With LDA, we obtain for RbKH4N2 (Pm) a volume of 12.7 Å³ per atom.

With MACE-MPA-0 (machine-learned potential), we obtain for Re3Ir5 (Pmm2) a lowest optical phonon at the zone centre (negative if imaginary) of 78.98 cm⁻¹.

With r2SCAN, we obtain for In2NP (No. 156) a volume of 20.4 Å³ per atom.

With PET-OMat-S (machine-learned potential), we obtain for Sr2CaMoO6 (Fm-3m) (at 1.5 GPa) a volume of 14.2 Å³ per atom. Measurements on Sr2CaMoO6 (P21/c) at ambient pressure find a volume of 13.79 Å³/atom (diffraction).